First-principles data

Formula & Symmetry & Case & Method & Remark & Result & measured \\
\hline
LiGaO2 & P4/mmm & - & PBE+rVV10L & - & atomic volume 8.6 Å³ per atom & LiGaO2 (Pna21): volume = 10.75 Å³/atom (diffraction) \\
ordered Si₀.₅Sn₀.₅ & Pmma & - & LDA & doubtful: it includes the strain energy of another functional's geometry & formation energy per atom 0.15 eV/atom & - \\
Fe₃Pd & Pm-3m & - & MS2 & not the ground state & density of electronic states g(E) within roughly 0.2 eV on either side of the Fermi level 0.954 states/eV per atom; average Fermi velocity 3.403 10⁵ m/s; spin polarization near EF -63.56 %; maximum atom-resolved spin moment 2.671 μB & - \\
MoSeTe & P-6m2 & - & LDA & - & formation energy per atom -0.43 eV/atom & - \\
Ti₃In & Pm-3m & - & LDA & - & frequency of the lowest Γ-point optical mode (negative values denote imaginary frequencies) 162.9 cm-1 & - \\
ordered Sn₀.₅Ge₀.₅S₀.₂₅Se₀.₇₅ & Pm & - & rev-vdW-DF2 & - & atomic volume 24.9 Å³ per atom & - \\
ordered CuCl₀.₇₅Br₀.₂₅ & P3m1 & +1.2% strain applied along the [1-100] axis & PET-MAD-S 1.6 (machine-learned potential) & - & atomic volume 20.0 Å³ per atom & - \\
Zr4CAs4 & I4/mmm & -1.2% biaxial strain in the (001) plane & PET-OMat-S (machine-learned potential) & without LO-TO splitting & top zone-centre optical mode 314 cm-1 & - \\
CuAuSn₈ & C222 & - & r2SCAN & - & atomic volume 24.7 Å³ per atom & - \\
PbLa2Cu2O6 & I4/mmm & - & revTPSS & - & density of electronic states g(E) within roughly 0.4 eV on either side of the Fermi level 0.168 states/eV per atom & - \\
CdSnO₃ (cadmium metastannate) & C2/m & - & HSE06@PBE & - & calculated minimum direct energy gap 1.886 eV & CdSnO3 (Pnma): band gap = 3.0 eV (powder) \\
CoNiSi₄ & R-3m & - & PBEsol & - & density of electronic states g(E) within roughly 0.2 eV on either side of the Fermi level 0.181 states/eV per atom & - \\
PbZrO₃ (lead zirconate) & P4mm & in the unit cell of PbTiO₃ & LDA & - & electron effective mass 0.29 m₀ & - \\
rocksalt tantalum carbide & - & - & LDA & - & atomic volume 10.8 Å³ per atom & volume = 11.04 Å³/atom (diffraction) \\
cubic SRO & - & at p = 12 GPa & PBE & not the ground state & atomic volume 11.7 Å³ per atom & SrRuO3 (Pnma) at ambient pressure: volume = 12.08 Å³/atom (diffraction) \\
Ba₂TiSnO₆ & P4/mmm & +1% equibiaxial strain in (001) & CHGNet 0.3.0+D3(BJ) (machine-learned potential) & - & E_strained − E_unstrained 2.339 meV per atom; mean biaxial stress (tension positive) 2.696 GPa & - \\